First-principles data

Crystal & Symmetry & System & observed & Theory & Result \\
\hline
tetragonal Cs$_5$AuBr$_4$ (100) surface & No. 139 & 10.2 Å thick film & - & HSE06 & calculated minimum vertical band gap 3.335 eV \\
triclinic H$_4$CdCN$_2$OCl$_2$ & No. 2 & point defect Se$_{\mathrm{Cl}}$ (2-fold site), 1 in every 8 substituted & - & r2SCAN+D3(BJ) & unit-cell edge length a 3.828 Å; b lattice parameter 7.871 Å; c 9.566 Å; mean separation between the doped site and its nearest neighbour (NN) 2.470 Å; relative change in volume per atom -0.463 % \\
rhombohedral ThNF (10-10) surface & No. 166 & 3.4 Å thick film & bulk ThNF (R-3m): band gap 3.0 eV (approximate experimental value) & HSE06 & calculated minimum vertical band gap 2.340 eV \\
4H-CdBr$_2$ & - & sheet, 4-layer stack & - & HSE06+D3 & ionization energy 8.08 eV \\
KC & I41/acd & B substituting for C, 1 in 16 & - & r2SCAN & energy of substitution 2.35 eV \\
orthorhombic Ca$_2$CuO$_3$ & No. 71 & point defect H$_{\mathrm{O}}$ (next to 1 Cu), x_H = 3.7% & - & r2SCAN+D3(BJ) & electronic density of states near the Fermi level (within about 0.4 eV) 0.143 states/eV per atom \\
orthorhombic Sr$_2$Au$_2$Ge$_3$ & No. 63 & - & - & PBEsol & electronic density of states near the Fermi level (within about 0.4 eV) 0.340 states/eV per atom \\
trigonal CaMg$_2$PBi & No. 156 & neutral point defect Bi$_{\mathrm{P}}$, supercell size: 45 atoms, reference: pure elements & - & r2SCAN & formation enthalpy 1.01 eV \\
tetragonal Zr$_2$CoNiSb$_2$ (110) surface & No. 122 & 8.5 Å thick film & - & BEEF-vdW & electronic density of states near the Fermi level (within about 0.2 eV) 0.537 states/eV per atom \\
rhombohedral Ca$_3$CoMnO$_6$ & No. 167 & - & - & HSE06 & max. atomic spin moment m$_s$ 2.891 Bohr magnetons \\
orthorhombic NiPtAl & No. 62 & - & - & r2SCAN & mean bond length at the Pt site for 12-fold coordination 2.672 Å \\
La5Ag4Cu & P4/mmm & - & - & PBEsol & electronic density of states near the Fermi level (within about 0.2 eV) 1.087 states/eV per atom; Voigt–Reuss–Hill shear modulus 16.08 GPa; Hill Young's modulus E$_H$ 44.15 GPa; c$_{11}$ 69.52 GPa; c$_{12}$ 49.57 GPa; c$_{13}$ 53.28 GPa \\